Computed values

| Formula | Space group | Case | Theory | Remark | Result | experiment |
|---|---|---|---|---|---|---|
| triclinic C6H16Al2Cl4N2 | P-1, #2 | +1% uniaxial strain along [010] | HSE06+BSE | - | lowest direct exciton binding energy 1.721 eV; energy of the first bright exciton 5.795 eV; refractive index at λ = 589 nm from the Bethe–Salpeter equation 1.690 | - |
| tetragonal Fe2MnTa3 | P4/mmm, #123 | - | TM | - | electron spin polarization in an energy window around EF 60.03 % | - |
| TaWCo3Al3 | Pmm2 | - | EAM (force field) | - | softest optical mode frequency at q = 0 (negative if unstable) -63.46 cm⁻¹ | - |
| CaTi2O4 | Cmcm | +1% biaxial strain in the (001) plane, other dimensions held | GFN1-xTB (tight binding) | - | average DOS within approximately ±0.4 eV of the Fermi level 1.345 states/eV per atom | - |
| tetragonal Sn3Au2In2 | I4/mmm, #139 | - | PBEsol | - | length of lattice vector a 3.297 Å; unit-cell edge length c 29.58 Å; D_calc 10.12 g/cm3; mean nearest-neighbour distance 3.062 Å; shortest center-to-vertex distance in the In coordination polyhedron 2.952 Å; first-shell In bond distance (max.) 3.752 Å | - |
| hexagonal Bi2SnHf6 | P-62c, #190 | - | r2SCAN | - | V/N 22.8 Å³/atom | - |
| tetragonal Ga4Fe2Sc | I4/mmm, #139 | at 8 GPa | SCAN+rVV10 | - | average DOS within approximately ±0.2 eV of the Fermi level 0.421 states/eV per atom; electron spin polarization in an energy window around EF -20.77 %; largest single-site spin moment (m_max) 2.223 μB | - |
| rhombohedral RuSr3S6 | R-3c, #167 | - | r2SCAN-L | - | average DOS within approximately ±0.4 eV of the Fermi level 0.741 states/eV per atom | - |
| tetragonal SnNiLa2O6 | P4/mmm, #123 | at 1.5 GPa | LDA | - | average DOS within approximately ±0.2 eV of the Fermi level 0.149 states/eV per atom; electron spin polarization in an energy window around EF -0.13 %; largest single-site spin moment (m_max) 0.467 μB | - |
| monoclinic C7H3F2As | P2_1/m, #11 | at 4 GPa | HSE06+D3 | - | calculated Eg 2.60 eV | - |
| tetragonal Pt7Co | I4/mmm, #139 | +1.6% biaxial strain in the (001) plane | r2SCAN | - | average DOS within approximately ±0.2 eV of the Fermi level 1.023 states/eV per atom; electron spin polarization in an energy window around EF -9.12 %; largest single-site spin moment (m_max) 2.263 μB | - |
| Y2Zn2Cd | P4/mbm | on the lattice of Y2Zn2In | HSEsol | doubtful | average DOS within approximately ±0.2 eV of the Fermi level 0.744 states/eV per atom | - |
| tetragonal Cu2Pd5Mg | I4/mmm, #139 | - | PBEsol | - | formation energy from the elements -0.28 eV atom⁻¹ | - |
| monoclinic InSc4SeS2 | P2/m, #10 | - | r2SCAN | - | average DOS within approximately ±0.2 eV of the Fermi level 0.463 states/eV per atom; arithmetic mean of the Voigt and Reuss shear moduli 47.44 GPa; Hill Young's modulus EH 119.8 GPa; polycrystalline Poisson's ratio ν (Hill average) 0.263; longitudinal wave speed cL in a polycrystal 5.705 km s⁻¹; S-wave velocity of the polycrystalline material 3.235 km s⁻¹ | - |
| orthorhombic Hf2AgCuK2Se6 | Amm2, #38 | - | r2SCAN | - | formation energy from the elements -1.25 eV atom⁻¹ | - |
| cubic InCu3 | Fm-3m, #225 | - | HISS | - | calculated Eg 0.00 eV | - |
| tetragonal Al5NiMn4 | P4/mmm, #123 | -2% biaxial strain in the (100) plane | r2SCAN | - | V/N 12.7 Å³/atom | - |
| trigonal Zn4CdMgO6 | P3m1, #156 | - | SevenNet-l3i5 (machine-learned potential) | - | softest optical mode frequency at q = 0 (negative if unstable) 37.14 cm⁻¹ | - |
| tetragonal BiZnTi | I4/mmm, #139 | - | PET-MAD-S 1.6 (machine-learned potential) | - | softest optical mode frequency at q = 0 (negative if unstable) 66.24 cm⁻¹ | - |
| rhombohedral CB4Cl6O | R3m, #160 | at 1 GPa | LDA | - | V/N 18.2 Å³/atom | CB4Cl6O (R3m) at ambient pressure: volume = 22.69 Å³/atom (292 K, diffraction) |
| monoclinic NbMgSr2O6 | C2/m, #12 | +3% biaxial strain in the (001) plane, other dimensions held | r2SCAN | - | average DOS within approximately ±0.2 eV of the Fermi level 0.629 states/eV per atom; energy difference ΔE with respect to the unstrained lattice 20.39 meV atom⁻¹; average in-plane stress (tensile positive) 8.299 GPa | - |
| C2H3AuClN | P21/m | at 0.5 GPa | LMBJ | - | hole effective mass (harmonic mean over directions) 2.586 m_0 | - |
| hexagonal HfFe2SrO6 | P-6m2, #187 | - | PBEsol | - | average DOS within approximately ±0.2 eV of the Fermi level 0.656 states/eV per atom; electron spin polarization in an energy window around EF -84.81 %; largest single-site spin moment (m_max) 3.939 μB | - |
| tetragonal AlZn2AgTe4 | I-42m, #121 | - | r2SCAN+rVV10 | - | hole effective mass (harmonic mean over directions) 0.291 m_0 | - |